crystal, space group, system, functional, remark, result, experiment
Ba2Cu3S5, Cmmm, +1% biaxial strain in the (001) plane, PET-MAD-S 1.6 (machine-learned potential), -, atomic volume 24.2 Å^3/atom, -
Al2In2PAsSb2, Fmm2, -, HSE, -, theoretical E_g^dir 0.873 eV, -
tungsten titanium nitride (WTi3N4), Pmm2, -, MACE-MPA-0 (machine-learned potential), -, lowest optical-branch frequency at the BZ center (negative for an imaginary mode) 159.5 cm-1, -
MgYPdAg, F-43m, -, SevenNet-l3i5 (machine-learned potential), -, Hill-averaged shear modulus G_H 12.49 GPa; aggregate Young's modulus Y (VRH) 35.56 GPa; elastic stiffness c11 95.70 GPa; elastic stiffness c12 67.67 GPa; elastic stiffness c44 11.57 GPa; isotropic Poisson ratio (VRH) 0.423, -
marcasite-type IrN2, -, -, HSE, without LO-TO splitting, highest phonon wavenumber at q = 0 (without LO–TO splitting) 1014 cm-1, -
Pb2VO4, I4/mmm, -, LDA, -, magnetic moment per atom 0.12 μB/atom, -
yttrium aluminum selenide (Y2Al2Se), R-3m, -, BLYP, -, DOS within ~0.2 eV of E_F 0.343 states/eV per atom, -
Ge1 Si3 Sn4, Cm, -, GGA-PBEsol, -, H_V (empirical estimate) 5.362 GPa; polycrystalline longitudinal elastic wave velocity v_l 4.702 km/s; aggregate shear-wave velocity V_S 2.717 km/s; Debye temperature from elastic constants 298.4 K, -
MoAl, P4/nmm, -, HSE12s+SOC, -, theoretical electronic band gap 0.00 eV, -
Ba2CuN2, I4/mmm, on the lattice of Ca2CuN2, OFR2, -, DOS within ~0.2 eV of E_F 0.332 states/eV per atom, -
copper oxide (CuO), Pca21, lattice parameters set to SnO values, r2SCAN+rVV10, -, DOS within ~0.4 eV of E_F 0.380 states/eV per atom; spin polarisation in the vicinity of the Fermi level -46.57 %; Γ-point frequency of the computational cell's topmost phonon branch 637.2 cm-1; highest spin magnetic moment among all atomic sites 0.540 μ_B, unstrained CuO (C2/c): ordered moment = 0.65 μB (for Cu)
intermetallic ZrGaAl, P4/nmm, -, HSE, doubtful: it includes the strain energy of another functional's geometry, enthalpy of formation -0.57 eV per atom, -
Ti6Nb2VZn3, Cmmm, -1.2% biaxial strain in the (001) plane, PET-OMat-S (machine-learned potential), without LO-TO splitting, highest phonon wavenumber at q = 0 (without LO–TO splitting) 254 cm-1, -
Br1 S1 Sb1, C2/m, pressurized to 4 GPa, rVV10, without LO-TO splitting, highest phonon wavenumber at q = 0 (without LO–TO splitting) 305 cm-1, -
intermetallic RhPtAl2, Pmmm, -, GGA-PBEsol, -, lowest optical-branch frequency at the BZ center (negative for an imaginary mode) 96.28 cm-1, -
F6 Mo1 Sb1, R-3, -, PBEsol+U, -, lowest optical-branch frequency at the BZ center (negative for an imaginary mode) 100.4 cm-1, -
β-WP2, -, (100) in-plane biaxial strain of -2%, mTASK, -, DOS within ~0.2 eV of E_F 0.164 states/eV per atom, -
niobium arsenide (NbAs2), C2/m, (001) in-plane biaxial strain of +1%, GGA-PBEsol, -, atomic volume 18.0 Å^3/atom, "unstrained NbAs2 (C2/m): volume = 18.01 Å³/atom (295 K, diffraction)"
Mg2 P1 Rb2 Sb1, P4mm, -, HSE, -, theoretical E_g^dir 1.882 eV, -
intermetallic Co2RhAl, P4/mmm, -, r2SCAN+SOC, -, magnetic moment per atom 0.96 μB/atom, -
Ba2 I2 Mg1 Se2, I4/mmm, -, GGA-PBEsol, -, bulk modulus 33 GPa, -
AgCuHgSnTe4, I-4, -, LDA, -, enthalpy of formation -0.10 eV per atom, -
silver magnesium tin chloride (Ag2MgSnCl6), R3, -, AK13, -, ε_∞ (isotropic average) 3.296; directionally averaged long-wavelength refractive index 1.815; n_e − n_o -0.022, -
nickel nitride (Ni8N), Fm-3m, -, GGA-PBEsol, -, DOS within ~0.2 eV of E_F 1.379 states/eV per atom; spin polarisation in the vicinity of the Fermi level -41.61 %; Hill-averaged shear modulus G_H 76.06 GPa; aggregate Young's modulus Y (VRH) 205.5 GPa; elastic stiffness c11 308.8 GPa; elastic stiffness c12 190.6 GPa, -
tantalum zirconium nitride (TaZrN), P4/nmm, -, LDA, -, atomic volume 14.1 Å^3/atom, -
intermetallic CaZrIr2, P4/mmm, -, SOGGA, -, Hill-averaged shear modulus G_H 59.00 GPa; aggregate Young's modulus Y (VRH) 154.3 GPa; elastic stiffness c11 208.7 GPa; elastic stiffness c12 94.44 GPa; elastic stiffness c13 103.7 GPa; elastic stiffness c33 182.3 GPa, -
intermetallic Cu5Sn, P2/m, -, r²SCAN, -, atomic volume 13.1 Å^3/atom, -
tetragonal PbTiO3, P4mm, -, GGA-PBEsol, doubtful: it relaxed to a cell whose proportions differ from the given one's by over 8%, lowest optical-branch frequency at the BZ center (negative for an imaginary mode) 93.64 cm-1, -
marcasite-type RuSb2, -, -, r²SCAN, -, Γ-point frequency of the computational cell's topmost phonon branch 243.4 cm-1, -
Cl1 Hg1 I1 O2 Pb1 Sr1, Cm, -, MACE-MPA-0 (machine-learned potential), -, Hill-averaged shear modulus G_H 8.54 GPa; aggregate Young's modulus Y (VRH) 22.70 GPa; isotropic Poisson ratio (VRH) 0.329; polycrystalline longitudinal elastic wave velocity v_l 2.323 km/s; aggregate shear-wave velocity V_S 1.172 km/s; Debye temperature from elastic constants 131.5 K, -
cesium plutonium chloride (Cs2PuCl6), P-3m1, (11-20) in-plane biaxial strain of +0.8%, r²SCAN, -, magnetic moment per atom 0.44 μB/atom, -
S1 Se3 Ti2, Pm, -, HSE06+D3(BJ), -, DOS within ~0.2 eV of E_F 0.104 states/eV per atom, -